Simulation summary

With HSE06 hybrid DFT, we obtain for rhombohedral Zn<sub>2</sub>PdBa (R-3m) (+1.2% biaxial strain in the (0001) plane) an electronic density of states near the Fermi level (within about 0.2 eV) of 0.499 states/eV per atom, a ⟨v<sub>F</sub>⟩ of 5.985 10⁵ m/s, a ΔE vs. the undeformed cell of 2.648 meV per atom and an average in-plane normal stress (+ tensile, − compressive) of 1.517 GPa.
Calculations on orthorhombic RhMn<sub>2</sub>B<sub>2</sub> (Cmmm) with PBEsol+SOC yield an electronic density of states near the Fermi level (within about 0.2 eV) of 0.675 states/eV per atom, a maximum local spin moment of 2.542 Bohr magnetons and a maximum magnitude of the site-projected orbital moment of 0.032 Bohr magnetons.
With DFT-LDA, we obtain for CaIr2O6 (P-31m) an electronic density of states near the Fermi level (within about 0.2 eV) of 0.868 states/eV per atom, a spin polarisation of the electronic states near the Fermi level of 40.51 % and a maximum local spin moment of 0.526 Bohr magnetons.
With r2SCAN meta-GGA, we obtain for tetragonal Ir<sub>2</sub>EuGe<sub>2</sub> (I4/mmm) an electronic density of states near the Fermi level (within about 0.2 eV) of 0.607 states/eV per atom, a spin polarisation of the electronic states near the Fermi level of 56.47 % and a maximum local spin moment of 6.808 Bohr magnetons.
Calculations on Sb2B3P4As (R3m) (on the lattice of Al2B3P4As) with TASK yield an electronic density of states near the Fermi level (within about 0.2 eV) of 0.183 states/eV per atom.
Calculations on AuPt (Pmmn) with vdW-DF3-opt1 yield an electronic density of states near the Fermi level (within about 0.2 eV) of 0.959 states/eV per atom and a ⟨v<sub>F</sub>⟩ of 3.609 10⁵ m/s.
Calculations on tetragonal MgZr<sub>2</sub>Sc (I-4m2) with optPBE-vdW yield an electronic density of states near the Fermi level (within about 0.2 eV) of 1.225 states/eV per atom, a ⟨v<sub>F</sub>⟩ of 2.385 10⁵ m/s, an unscreened plasma energy averaged over polarisation directions of 3.095 eV, an in-plane Drude plasma frequency of 3.227 eV, a c-axis unscreened plasma energy of 2.812 eV and a (ρλ)_avg over directions of 14.31 10⁻¹⁶ Ω m².
Calculations on Ti2Hg (I4/mmm) with r2SCAN+SOC yield an electronic density of states near the Fermi level (within about 0.2 eV) of 0.745 states/eV per atom and a ⟨v<sub>F</sub>⟩ of 2.640 10⁵ m/s.
With GAM, we obtain for orthorhombic In (Cmcm) (remark: doubtful: it relaxed to a cell whose proportions differ from the given one's by over 8%) an electronic density of states near the Fermi level (within about 0.2 eV) of 0.492 states/eV per atom, a ⟨v<sub>F</sub>⟩ of 13.91 10⁵ m/s and an energy relative to the I4/mmm phase of 1.75 meV per atom.
Calculations on BaPdSiGe2 (I4mm) with LAK yield an electronic density of states near the Fermi level (within about 0.2 eV) of 0.373 states/eV per atom.
Calculations on rock-salt TaC (Fm-3m) (+1.6% biaxial strain in the (110) plane) with optB86b-vdW yield an electronic density of states near the Fermi level (within about 0.2 eV) of 0.325 states/eV per atom, a ⟨v<sub>F</sub>⟩ of 9.200 10⁵ m/s, an unscreened plasma energy averaged over polarisation directions of 8.051 eV and a (ρλ)_avg over directions of 7.149 10⁻¹⁶ Ω m². Experiment gives unstrained TaC (Fm-3m) a plasma energy of 7.9 eV (fit to optical phase data).
Calculations on Ta2FeCoPd4 (Cmmm) with HSE06 hybrid DFT yield an electronic density of states near the Fermi level (within about 0.2 eV) of 0.439 states/eV per atom, a spin polarisation of the electronic states near the Fermi level of -70.68 % and a maximum local spin moment of 3.342 Bohr magnetons.
Calculations on tetragonal In<sub>3</sub>PtLa (I4mm) (+2% biaxial strain in the (001) plane) with DFT-LDA yield an electronic density of states near the Fermi level (within about 0.2 eV) of 0.501 states/eV per atom.
Calculations on tetragonal Ta<sub>2</sub>BaP<sub>2</sub> (I4/mmm) (on the lattice of BaV2P2) with DFT-LDA yield an electronic density of states near the Fermi level (within about 0.2 eV) of 0.352 states/eV per atom.
Calculations on tetragonal VPb<sub>2</sub>O<sub>4</sub> (I4/mmm) with optB86b-vdW yield an electronic density of states near the Fermi level (within about 0.2 eV) of 0.317 states/eV per atom, a spin polarisation of the electronic states near the Fermi level of 86.77 % and a maximum local spin moment of 0.930 Bohr magnetons.
Calculations on cubic AgTi<sub>3</sub> (Pm-3n) (-3% biaxial strain in the (001) plane) with r2SCAN+SOC yield an electronic density of states near the Fermi level (within about 0.2 eV) of 1.103 states/eV per atom, a ΔE vs. the undeformed cell of 25.52 meV per atom and an average in-plane normal stress (+ tensile, − compressive) of -8.601 GPa.